alpha-AgGaO2 (R-3m): calculated and measured properties

Bulk modulus
- calculated, revPBE: 126 GPa
- calculated, BEEF-vdW: 127 GPa
- calculated, DFT-HSE06: 156 GPa
- calculated, RPA, on the r²SCAN structure: 152 GPa
- calculated, DFT-PBE: 136 GPa
- calculated, MS2: 156 GPa
- calculated, DFT-r2SCAN: 160 GPa
- calculated, DFT-PBEsol: 155.8 GPa
- calculated, vdW-DF2: 118 GPa
- calculated, AM05: 152 GPa
- calculated, optB86b-vdW: 148 GPa
- calculated, PBE0: 157 GPa
- calculated, B3LYP: 143 GPa
- calculated, DFT (LDA): 170.7 GPa
- expt.: 169 GPa (3-layer polytype, powder, synchrotron XRD to 9.7 GPa)
- expt.: 172 GPa (delafossite, powder, high-pressure X-ray diffraction)

Lattice constant c
- calculated, optB88-vdW: 18.75 Å
- calculated, DFT-HSE06: 18.56 Å
- calculated, AM05: 18.54 Å
- calculated, DFT-r2SCAN: 18.63 Å
- calculated, rVV10: 18.88 Å
- calculated, DFT-PBE: 18.78 Å
- calculated, DFT-PBEsol: 18.52 Å
- calculated, vdW-DF2: 19.17 Å
- calculated, PBE0: 18.55 Å
- calculated, HSE06+D3: 18.46 Å
- calculated, r²SCAN+rVV10: 18.59 Å
- calculated, r²SCANh: 18.57 Å
- calculated, revPBE+D3: 18.73 Å
- calculated, DFT (LDA): 18.32 Å
- expt.: 18.523 Å (3-layer polytype, powder XRD)
- expt.: 18.555 Å (3-layer polytype, powder XRD)

Band gap
- calculated, DFT-PBE: 0.56 eV
- calculated, GW (G0W0 from PBEsol): 1.71 eV
- calculated, ωB97X: 7.03 eV
- calculated, PBE0: 2.74 eV
- calculated, BLYP+D3(BJ): 0.56 eV
- calculated, mBJ: 1.71 eV
- calculated, WC: 0.60 eV
- calculated, DFT-PBEsol: 0.65 eV
- calculated, DFT (LDA): 0.65 eV
- calculated, GW (G0W0 from HSE06): 2.43 eV
- calculated, PBEsol+D3: 0.61 eV
- calculated, DFT-HSE06: 2.03 eV
- calculated, GW (G0W0 from r²SCAN): 2.13 eV
- calculated, DFT-r2SCAN: 1.10 eV
- expt.: 2.38 eV (α, delafossite)

Lattice constant a
- calculated, r²SCAN+D3: 2.971 Å
- calculated, DFT-HSE06: 2.997 Å
- calculated, BEEF-vdW: 3.055 Å
- calculated, DFT-PBEsol: 2.987 Å
- calculated, SCAN: 2.985 Å
- calculated, BLYP: 3.078 Å
- calculated, revPBE: 3.06 Å
- calculated, DFT-PBE: 3.034 Å
- calculated, DFT-r2SCAN: 2.991 Å
- calculated, revPBE+D3: 2.997 Å
- calculated, HSEsol: 2.965 Å
- calculated, PBE0: 2.997 Å
- calculated, DFT (LDA): 2.949 Å
- calculated, optB88-vdW: 3.021 Å
- expt.: 2.989 Å (3-layer polytype, powder XRD)
- expt.: 2.989 Å (3-layer polytype, powder)
- expt.: 2.991 Å (3-layer polytype, powder XRD)

Highest zone-center phonon (calculated without LO-TO splitting)
- calculated, DFT-HSE06: 675.1 cm⁻¹
- calculated, PET-OMAD-S (machine-learned potential): 639.9 cm⁻¹
- calculated, DFT-PBEsol: 652.8 cm⁻¹
- calculated, r²SCANh: 685 cm⁻¹
- calculated, DFT (LDA): 674.9 cm⁻¹
- calculated, DFT-r2SCAN: 668.2 cm⁻¹
- calculated, PET-OMat-S+D3(BJ) (machine-learned potential): 637.8 cm⁻¹
- calculated, PET-OMAD-S+D3(BJ) (machine-learned potential): 659 cm⁻¹
- calculated, vdW-DF-cx: 653.6 cm⁻¹
- expt.: 674 cm⁻¹ (3-layer polytype, powder, Raman)